First-principles data

Cr3Si-type Nb3Si, +1% uniaxial strain along [110], other dimensions held; hybrid DFT (HSE06); calculated band gap: 0.00 eV; vs expt.: unstrained Nb3Si (Pm-3n): band gap = 0 eV (a metal, no gap)
Ga2Al2As3Sb (Fmm2); DFT-PBEsol; calculated band gap: 0.58 eV
SrSiN2 (Cmce), on the lattice of BaSiN2; hybrid DFT (HSE06); calculated band gap: 3.28 eV; vs expt.: unstrained SrSiN2 (P21/c): optical gap = 4.2 eV (roughly, at an unstated temperature)
ordered Cu2Si0.5Ge0.5S3 (No. 8), on the lattice of Cu4SiGeSe6; r²SCAN+rVV10; calculated band gap: 0.00 eV
InCl (Cmcm), -0.75% biaxial strain in the (001) plane; hybrid DFT (HSE06); calculated band gap: 1.71 eV
LuTiNO2 (I212121), on the lattice of LaTiNO2; hybrid DFT (HSE06); calculated band gap: 2.46 eV
Ta2Nb2CN (No. 156), -1% biaxial strain in the (11-20) plane; DFT-PBEsol; calculated band gap: 0.00 eV
Sr2H3Br (P-3m1); hybrid DFT (HSE06); calculated band gap: 3.05 eV
InRuAs (No. 189); DFT-PBEsol; calculated band gap: 0.00 eV
CsNaPbF6 (P312); hybrid DFT (HSE06); calculated band gap: 5.75 eV
ordered AgAuSe0.75S0.25 (No. 8); evGW0@r²SCAN; calculated band gap: 1.29 eV
ordered Ga0.5Al0.5As (No. 25); hybrid DFT (HSE06); calculated band gap: 2.01 eV
B-type Y2O3, +2.25% uniaxial strain along [100]; mTASK; calculated band gap: 6.04 eV; vs expt.: unstrained Y2O3 (cubic, Ia-3): band gap = 5.6 eV
Bi4SSe3Te2 (R3m); HSE06+D3(BJ); calculated band gap: 0.88 eV
Ba2SrPbTe4 (No. 10); M11; calculated band gap: 6.91 eV
Mg5PdSn (No. 123); HISS; calculated band gap: 0.00 eV
ScAuO2 (P63/mmc), -1% biaxial strain in the (0001) plane; hybrid DFT (HSE06); calculated band gap: 2.94 eV
GaAl2N3 (No. 156), at 4.5 GPa; hybrid DFT (HSE06); calculated band gap: 4.28 eV; vs expt.: GaAl2N3 (alloy, P63mc): band gap = 4.87 eV (film, optical transmittance and reflectance)
Ga4P3N (No. 221); hybrid DFT (HSE06); calculated band gap: 0.00 eV
wurtzite InSb (P63mc), +1.8% shear strain between [1-100] and [0001]; TASK; calculated band gap: 0.29 eV; vs expt.: unstrained InSb (cubic, F-43m): band gap = 0.18 eV (300 K)
HfTaIn4 (No. 123), -2% biaxial strain in the (001) plane; HISS+SOC; calculated band gap: 0.00 eV
cinnabar-type HgSe (P3221); LDA (VWN); calculated band gap: 0.79 eV; vs expt.: HgSe (F-43m): band gap = 0.0 eV (zero-gap material)
Cs3RbAuI2Cl (No. 6); hybrid DFT (HSE06); calculated band gap: 3.95 eV
cubic GaP; DFT (LDA); calculated band gap: 1.45 eV; vs expt.: band gap = 2.24 eV (p-type)
roquesite (CuInS2), +2% biaxial strain in the (001) plane; DFT-PBEsol; calculated band gap: 0.00 eV; vs expt.: unstrained CuInS2 (chalcopyrite, I-42d): band gap = 1.53 eV (single crystal, 300 K, spectroscopic ellipsometry)
CdBr2 (No. 156); MS2; calculated band gap: 3.43 eV; vs expt.: CdBr2 (R-3m): band gap = 4.5 eV
ZnZr3N4 (No. 139); PBEsol+SOC; calculated band gap: 0.00 eV
TaTe2H (No. 160); HSE06+D3(BJ); calculated band gap: 1.79 eV
BaS3 (No. 113), +1.5% biaxial strain in the (001) plane; revPBE0; calculated band gap: 3.24 eV; vs expt.: BaS3 (P-421m): band gap = 2.51 eV (nanostructure, diffuse reflectance)
CsCu4P3 (No. 166); DFT (r2SCAN); calculated band gap: 0.00 eV
ordered CdBeS0.5Te1.5 (No. 156); hybrid DFT (HSE06); calculated band gap: 1.22 eV
ZnSiN2 (No. 160); HSE06+D3(BJ); calculated band gap: 2.09 eV